Simulation summary

compound	space group	system	theory	remark	result	measured
Mg3PdCu8	P-4m2	-	MACE-MPA-0 (machine-learned potential)	-	average volume per atom 14.1 A^3/atom	-
CsHgBr3	Pm-3m	at 0.5 GPa	DFT (LDA)	-	density of states N(E) averaged over approximately EF ± 0.2 eV 0.161 states/eV per atom	-
Ag2PdSn	Pm	biaxial ε∥ = +2%, (001) plane	BLYP	-	theoretical energy gap 0.00 eV	-
Al4PAs3	I-42m	-	PBE+D3(BJ)	-	formation energy from the elements -0.48 eV per atom	-
GePN3	Amm2	-	DFT-PBEsol	-	orientationally averaged effective hole mass (harmonic average) 0.841 m₀	-
HgAsSe2	R-3m	-	DFT-PBE	-	density of states N(E) averaged over approximately EF ± 0.2 eV 0.470 states/eV per atom; mean Fermi velocity ⟨vF⟩ 7.299 10⁵ m/s; elastic stiffness constant C11 79.61 GPa; elastic stiffness constant C12 44.80 GPa; elastic stiffness constant C13 43.34 GPa; elastic stiffness constant C33 65.06 GPa	-
Be2BiI	P3m1	-	PBE+D3(BJ)	-	formation energy from the elements 0.28 eV per atom	-
WAs	I4_1md	same cell size and shape as TaAs	SCAN	-	density of states N(E) averaged over approximately EF ± 0.2 eV 0.618 states/eV per atom; mean Fermi velocity ⟨vF⟩ 4.144 10⁵ m/s	-
CrN	Fm-3m	on the lattice of NbN	DFT-PBE	-	net magnetic moment μ 1.46 μB per atom	-
wurtzite MgTe	-	-	DFT (LDA)	-	theoretical energy gap 2.45 eV	band gap 3.49 eV (β, wurtzite, direct)
In3P2As	Cm	ordered Cm structure with 39% unlike-atom pairs	DFT-r2SCAN	-	formation energy from the elements -0.37 eV per atom	-
Mn2HfSnO6	R3	-	DFT-r2SCAN	-	max. atomic spin moment ms 4.497 μ_B	-
ordered Sn0.5Ge0.5	P6_3mc	-	GFN1-xTB (tight binding)	without LO-TO splitting	highest-frequency Γ mode without LO–TO splitting 236 cm-1	-
Sr2ZrSnO6	I4/m	-	vdW-DF-cx	-	electron band mass 0.49 m₀	-
ordered AlTa0.5Nb0.5O4	Pnc2	biaxial ε∥ = +0.75%, (100) plane	HSE06@PBE	-	theoretical direct band gap 5.016 eV	-
rock-salt BaO	Fm-3m	-	AM05	-	average volume per atom 21.2 A^3/atom	-
fcc In	-	-	rSCAN	-	average volume per atom 26.2 A^3/atom	In (I4/mmm): volume 25.49 Å³/atom (diffraction)
ZrGe3O8	C222	(001) in-plane biaxial strain of +1%, no out-of-plane cell relaxation	HSE06@PBE	-	theoretical energy gap 3.72 eV	-
K2PtC2	P-3m1	+3% uniaxial strain along [11-20], other dimensions held	GLLB-SC	doubtful	electron band mass 0.35 m₀	-
Ca3ZnCrO6	R-3c	-	PBE+U	-	net magnetic moment μ 0.00 μB per atom	-
Ca2AuN	Fm-3m	at 7.5 GPa	DFT-PBEsol	doubtful: the gap is so narrow that the bands may be inverted	orientationally averaged effective hole mass (harmonic average) 0.219 m₀	-
V3CoAg3O8	P-1	-	PBE+U	-	average volume per atom 13.5 A^3/atom	-
AgBP2S6	-	sheet, in-plane εxx = εyy = -0.75%	DFT-PBE	-	mean nearest-neighbour (NN) spacing 2.044 Å; height difference Δz between the highest and lowest atoms 3.588 Å; d_min(P–first shell) 1.979 Å; largest P–ligand distance in the first coordination shell 2.191 Å	-
ordered SrZr0.5Ti0.5O3	P4/mmm	-	MACE-MPA-0 (machine-learned potential)	-	average volume per atom 13.6 A^3/atom	-
ScHO2	Cmc2_1	under 6 GPa	DFT-HSE06	-	theoretical energy gap 6.26 eV	-
Sc2PdIn	F-43m	-	DFT-r2SCAN	-	density ρ 6.669 g/cm3; mean nearest-neighbour (NN) spacing 2.930 Å; lattice constant a 6.767 Å; average Sc-site bond length (8 nearest neighbors) 2.930 Å	-
HfZr2S3Se3	P3m1	-	r2SCAN+D3(BJ)	-	formation energy from the elements -1.72 eV per atom	-
CaPbTi2O6	P4/mmm	-	DFT-r2SCAN	doubtful	electron band mass 0.67 m₀	-
WO3	P-42_1m	-	revPBE	-	theoretical direct band gap 1.056 eV	WO3 (P21/c): smallest direct gap 3.5 eV (direct optical gap, photoelectrochemical)
rhombohedral Sb2Se3	-	-	vdW-DF2	-	lowest optical-branch frequency at the BZ center (negative for an imaginary mode) 32.48 cm-1	-
ordered WGe0.5Si1.5	I4_1md	uniaxial [001] strain of +1%	DFT-PBEsol	-	theoretical energy gap 0.00 eV	-
ordered Ga0.5Al1.5O3	R32	-	MACE-MPA-0 (machine-learned potential)	-	energy relative to the ordered R3 structure 7.849 meV atom⁻¹	-